r2SCAN meta-GGA run on BaAu2As4 (space group Fddd) finished: V/N = 26.6 Å^3/atom
HSE06 hybrid DFT run on Be2MnO3 (space group No. 44) finished: theoretical E_gap = 4.28 eV
r2SCAN meta-GGA run on ScRuSi (space group No. 62) finished: shear modulus μ = 57.6 GPa, Young's modulus = 154 GPa
r2SCAN meta-GGA run on Ca2AgBiS4 (space group No. 69) finished: V/N = 22.9 Å^3/atom
r2SCAN meta-GGA run on Hf6Co16Ge7 (space group No. 225) finished: V/N = 13.1 Å^3/atom
HSEsol run on CaCd2P2 (space group P-3m1) finished: theoretical E_gap = 1.62 eV [observed: band gap 1.58 eV (powder, photoluminescence)]
r2SCAN meta-GGA run on PuFe2Si2 (space group No. 12) finished: V/N = 15.8 Å^3/atom
r2SCAN meta-GGA run on MnZnSn (space group No. 129) finished: crystallographic density D_x = 7.21 g/cm^3, decomposition energy (negative if stable) = 34 meV per atom, crystal binding energy relative to isolated atoms = 2.69 eV atom⁻¹, total density of states (TDOS) at E_F = 0.50 per eV per atom
r2SCAN+rVV10 run on MgSO3·5H2O (space group No. 1) finished: crystallographic density D_x = 1.86 g/cm^3, decomposition energy (negative if stable) = 31 meV per atom, crystal binding energy relative to isolated atoms = 3.88 eV atom⁻¹
HSE06 hybrid DFT run on GeP2S (space group No. 31) finished: theoretical E_gap = 1.26 eV
HSE06 hybrid DFT run on LaCuSe2 (space group No. 14) finished: theoretical E_gap = 1.71 eV
r2SCAN+U run on scheelite-type UGeO4 finished: shear modulus μ = 73 GPa, Young's modulus = 194 GPa
r2SCAN+rVV10 run on ScBe3P3 (space group P63/mmc) finished: crystallographic density D_x = 2.64 g/cm^3, decomposition energy (negative if stable) = 44 meV per atom, crystal binding energy relative to isolated atoms = 4.49 eV atom⁻¹, total density of states (TDOS) at E_F = 0.04 per eV per atom
r2SCAN meta-GGA run on Be6Nb2VN9 (space group No. 1) finished: V/N = 9.4 Å^3/atom
DFT (PBE) run on Cs10Cu2Te2Se5 (space group No. 8) finished: V/N = 51.8 Å^3/atom
r2SCAN+rVV10 run on WB2PS3 (space group No. 164) finished: formation enthalpy = -0.53 eV atom⁻¹
r2SCAN meta-GGA run on ScB3O6 (space group P63/m) finished: theoretical E_gap = 4.39 eV
HSE06 hybrid DFT run on MgAlBO4 (space group Pnma) finished: V/N = 8.6 Å^3/atom [observed: volume 8.66 Å³/atom (diffraction)]
Boltzmann equation in PET-MAD, on a structure that the potential relaxed and DFT didn't run on Tl2TeSe4 (space group No. 12), temperature: 200 finished: fractional contribution of the wave-like channel to κ_ph at T = 200 K from the BTE using a machine-learning potential (MLP) = 17 %, four-phonon scattering fraction for heat-carrying phonons at 200 K (BTE, MLIP) = 23 %, Λ at κ_cum/κ_L = 0.5 (MLP-based phonon BTE, 200 K) = 3.9 nm, 200 K lattice thermal conductivity (LTC) along a from the Peierls–Boltzmann equation using a machine-learned potential = 0.59 W/m-K, MLIP-BTE κ_l ∥ b at 200 K = 0.39 W/m-K, c-axis κ_lat at 200 K from Boltzmann transport with a machine-learned force field = 0.68 W/m-K
DD-RSH-CAM with spin-orbit coupling run on Sr3SnSe4 (space group No. 36) finished: offset of the lowest direct gap above the band gap calculated with DD-RSH-CAM = 0.00 eV
HSE06 hybrid DFT run on P2TeO7 (space group No. 1) finished: theoretical smallest valence-to-conduction band separation at the same k-point = 5.49 eV
r2SCAN+rVV10 run on Ba3H4Cl (space group No. 162) finished: total magnetic moment per atom = 0.00 μ_B/atom
HSE06 hybrid DFT run on Mg4TiGe3O12 (space group R3) finished: theoretical E_gap = 5.23 eV
r2SCAN+U run on CdNiTeO6 (space group No. 146) finished: V/N = 12.4 Å^3/atom